Calculated properties

Task: estimate the rev-vdW-DF2 result for Hf3S2Se2Te2 [C2/m, No. 12].
Answer: lattice constant a 14.40 Å, lattice constant b 3.760 Å, lattice constant c 9.373 Å, density 7.021 g/cm³, mean distance to the nearest neighbour 2.648 Å and β of the conventional cell 109.3 °

Task: estimate the GGA-PBEsol result for SnSiGe2 [R3m, No. 160] (+2.4% uniaxial strain parallel to [0001]).
Answer: lattice constant a 4.099 Å, lattice constant c 41.52 Å, density 4.816 g/cm³, mean distance to the nearest neighbour 2.496 Å, shortest distance from Sn to its first shell of neighbours 2.587 Å and longest distance from Sn to its first shell of neighbours 2.691 Å

Q: What does GGA-PBEsol give for KSrCO3F [P-6m2] (+3% uniaxial strain along [0001])?
A: The lattice constant a is 5.216 Å, the lattice constant c is 4.836 Å, the density is 2.998 g/cm³, the mean distance to the nearest neighbour is 1.856 Å, the shortest distance from Sr to its first shell of neighbours is 2.418 Å and the longest distance from Sr to its first shell of neighbours is 2.616 Å.
Measurements on unstrained KSrCO3F (P-6m2) find a = 5.26, c = 4.696 Å.

Q: What does GGA-PBE give for Nb2O5 [I4/mmm]?
A: The lattice constant a is 5.253 Å, the lattice constant c is 9.620 Å, the density is 3.326 g/cm³, the mean distance to the nearest neighbour is 1.911 Å and the shortest distance from Nb to another atom is 1.889 Å.
In the lab, Nb2O5 (phase not stated) shows a density of 4.47 g/cm³ (theoretical (fully dense)).

Task: estimate the r²SCAN result for PbCdS2 [P3m1, No. 156] (4 GPa).
Answer: lattice constant a 4.058 Å, lattice constant c 7.745 Å, density 5.771 g/cm³, mean distance to the nearest neighbour 2.557 Å, shortest distance from S to its first shell of neighbours 2.482 Å and longest distance from S to its first shell of neighbours 2.724 Å

Task: estimate the GGA-PBE result for monoclinic gallium sesquiselenide.
Answer: lattice constant a 6.810 Å, lattice constant b 11.98 Å, lattice constant c 6.774 Å, density 4.773 g/cm³, mean distance to the nearest neighbour 2.425 Å and β of the conventional cell 108.6 °
In the lab, it shows a = 6.661, b = 11.652, c = 6.649 Å (X-ray powder diffraction, on the paper's own axes).

Q: What does PBE+U give for Ba3SrV2O9 [P63/mmc]?
A: The lattice constant a is 5.899 Å and the lattice constant c is 15.61 Å.

Task: estimate the r²SCAN+D3(BJ) result for NbWSe4 [P-3m1, No. 164].
Answer: lattice constant a 3.375 Å, lattice constant c 25.88 Å, density 7.708 g/cm³, mean distance to the nearest neighbour 2.562 Å, shortest distance from Nb to its first shell of neighbours 2.579 Å and longest distance from Nb to its first shell of neighbours 2.580 Å